DFT results

As measured, unstrained ZnSiP2 (I-42d) has a highest zone-centre phonon of 494 cm⁻¹ (optical phonon spectroscopy).
Q: What does DFT-r2SCAN give for chalcopyrite ZnSiP2 (I-42d) (-3% uniaxial strain along [110]) (remark: without LO-TO splitting)?
A: The highest phonon wavenumber at q = 0 (without LO–TO splitting) is 499 1/cm.

Q: What does PET-OMAD-S (machine-learned potential) give for LaPdSb (F-43m)?
A: The longitudinal sound speed in the polycrystalline material is 4.003 km/s, the transverse wave speed c_T in a polycrystalline solid is 1.953 km/s and the Θ_D (elastic) is 220.9 K.